Simulation summary

DFT-r2SCAN predicts that half-Heusler AsIrZr has a density ρ of 10.37 g/cm^3, an E_compound − E_competing phases of -44 meV/atom and a cohesive energy of 6.29 eV/atom.

DFT-r2SCAN gives the AsZr₃(023) surface (space group No. 63) a work function Φ of 3.80 eV.

r2SCAN+rVV10 gives K2SbOF5 (space group Cm) a K0 of 35 GPa.

DFT-r2SCAN predicts that BiK₂O₆Pa (space group No. 195) has a formation energy of -2.28 eV/atom.

DFT-r2SCAN gives RaHfSe3 (space group C2/m) (elements: metals) a formation energy of the most stable exchange antisite pair of 3.98 eV.

r2SCAN+rVV10 gives AgS (space group No. 63) a volume of 21.5 Å³ per atom.

DFT-r2SCAN predicts that ScSi₃Y₄ (space group No. 140) has a G-modulus of 43 GPa and an E of 108 GPa.

DFT-HSE06 predicts that Pr₂S₂Se (space group No. 122) (remark: 4f levels left out) has a computed direct gap Eg^dir of 2.58 eV and a computed energy gap including spin-orbit interaction of 2.50 eV.

the study of a defect in DD-RSH-CAM (with r2SCAN's lattice and size correction) gives interstitial H in BaNb2O6 (space group P-3) a DD-RSH-CAM donor transition level below the conduction band minimum of 1.74 eV, an EA − E_VBM of the defect (DD-RSH-CAM) of 5.44 eV, a DD-RSH-CAM energy separation between the deepest defect level and the nearer of the VBM and CBM of 1.74 eV and a DD-RSH-CAM defect formation energy of the +1 hydrogen interstitial at the valence band edge (relative to gaseous H₂) of -3.63 eV.

HSE06+D3 predicts that BaF₁₂P₂ (space group No. 113) has a magnetic moment of 0.00 Bohr magnetons per atom.

DFT-r2SCAN gives CaSi(BO3)2 (space group R-3) a density ρ of 3.27 g/cm^3, an E_compound − E_competing phases of 68 meV/atom and a cohesive energy of 6.52 eV/atom.

DFT-r2SCAN predicts that the (100) surface of LuAgS2 (space group Pnma) (remark: perhaps lowered by a distortion) has a specific surface energy of 0.59 J m⁻².

DFT-r2SCAN gives the Fe₂Ge₂SiZr₃(010) surface (space group No. 63) a specific surface energy of 1.48 J m⁻².

DFT-r2SCAN gives GaPaSe₄ (space group No. 12) a magnetic moment of 0.00 Bohr magnetons per atom.

DFT-r2SCAN gives Hf₇N₈Rb (space group No. 187) a density ρ of 11.90 g/cm^3, an E_compound − E_competing phases of 36 meV/atom and a density of states at the Fermi energy of 0.20 per eV per atom.

r2SCAN, against HSE06's band edges gives the Se vacancy in Rb₂S₄SeThZn₂ (space group No. 63) a donor transition level below the conduction band minimum of 1.62 eV and an ionization energy of the deepest defect level, measured from the nearer band edge of 0.44 eV.

DFT-r2SCAN predicts that GaReW₃ (space group No. 129) has a computed E_gap of 0.00 eV.

DFT-r2SCAN predicts that the As₄Mn₇Mo(001) surface (space group No. 99) has a specific surface energy of 0.81 J m⁻².

DFT-r2SCAN predicts that N₂SiYb (space group No. 122) has a volume of 12.0 Å³ per atom.

DFT-r2SCAN predicts that pyrite-type SnO2 (space group Pa-3) has a volume of 11.1 Å³ per atom. Measurements on SnO2 (P42/mnm) find a volume of 11.91 Å³/atom (diffraction).

DFT-PBEsol predicts that the Ca₂Ge₃La₃(0001) surface (space group No. 193) has a work function Φ of 2.52 eV.

DFT-r2SCAN predicts that Li₂Mg₂Se₂SiSr₂Te (space group No. 164) has a density ρ of 3.57 g/cm^3, an E_compound − E_competing phases of 50 meV/atom and a cohesive energy of 3.54 eV/atom.

DFT-HSE06 gives Cd3ZnO4 (space group P-43m) a magnetic moment of 0.00 Bohr magnetons per atom.

r2SCAN+U predicts that CoO₄V (space group No. 63) (element: O) has an E_f(V_O) at the surface of 0.39 eV.